compound; symmetry; system; observed; functional; remark; result
BaTeI(010) slab; Immm, #71; 13.0 Å slab; -; HSE06; -; calculated direct band gap 2.225 eV
BaCuBSe3; C2/m; -; -; SCAN+rVV10; -; calculated direct band gap 1.173 eV
MgHgZn2S4; R3m; (11-20) surface, 5.9 Å film; -; HSE06; -; calculated direct band gap 3.150 eV
Pb4SnSe4Te; Cm; (010) surface, 6.5 Å film; bulk Pb4SnSe4Te (alloy, Fm-3m): band gap 0.14 eV (300 K, handbook value); PBEsol; -; calculated direct band gap 0.539 eV
Fr2AsOF5; I4mm; (100) surface, 6.4 Å film; -; r2SCAN; -; calculated direct band gap 4.207 eV
chalcopyrite copper gallium telluride; -; -; band gap 1.24 eV (300 K, p-type); HSE06; -; calculated direct band gap 1.283 eV
ordered RbCl0.8I0.2(010) slab; C2/m, #12; 9.4 Å slab; -; HSE12; -; calculated direct band gap 4.918 eV
TaIrZn2; I-4m2, #119; -; -; HSE06; -; calculated direct band gap 1.239 eV
KPb2C2O6F; P63/mmc, #194; sheet, 1-layer; bulk KPb2C2O6F (P63/mmc): band gap 3.9 eV (UV-vis absorption edge); HSE06+D3; -; "calculated direct band gap 4.596 eV; harmonic average of the effective mass of holes over crystal directions 1.061 m₀"
Ca3InN3(001) slab; Cmcm, #63; 5.0 Å slab; -; PBEsol; -; calculated direct band gap 0.555 eV
B5N4P; I-4; (100) surface, 12.1 Å film; -; r2SCAN; -; calculated direct band gap 0.997 eV
MgCdO2; Pmmn; (010) surface, 4.5 Å film; -; HSE06; -; calculated direct band gap 2.951 eV
InGa2P2Sb(010) slab; Imm2, #44; 10.3 Å slab; -; mTASK; -; calculated direct band gap 1.030 eV
NaAlSe2; I4/mcm, #140; -; -; GW (G0W0@r2SCAN); -; calculated direct band gap 4.022 eV
In4GaAs4Sb(010) slab; Imm2, #44; 8.6 Å slab; -; HSE06; -; calculated direct band gap 1.186 eV
AlGeO3; P-31m; (10-10) surface, 4.2 Å film; -; r2SCAN; -; calculated direct band gap 3.499 eV
ordered In0.2Ga0.8Sb(100) slab; I-4, #82; 9.8 Å slab; -; HISS+SOC; -; calculated direct band gap 1.297 eV
NaGeP(11-20) slab; P63mc, #186; 9.0 Å slab; -; HISS; -; calculated direct band gap 1.064 eV
HfTe2Cl2(001) slab; C2/m, #12; 12.9 Å slab; -; HSE06; -; calculated direct band gap 1.095 eV
BeCu2I4; I-42m; (101) surface, 15.8 Å film; -; HISS+SOC; -; calculated direct band gap 4.145 eV
ordered AlAs0.6Sb0.4(010) slab; Cm, #8; 6.2 Å slab; -; PBEsol; doubtful: the gap is so narrow that the bands may be crossed or inverted; calculated direct band gap 0.313 eV
Te2O3F2; P-1, #2; sheet, 2 layers thick; -; TASK; -; calculated direct band gap 4.845 eV
double perovskite MgLa2ZrO6(010) slab; -; 5.8 Å slab; -; WC; -; calculated direct band gap 3.711 eV
Ba5Bi2O2; C2/m; -; -; HISS; -; calculated direct band gap 1.599 eV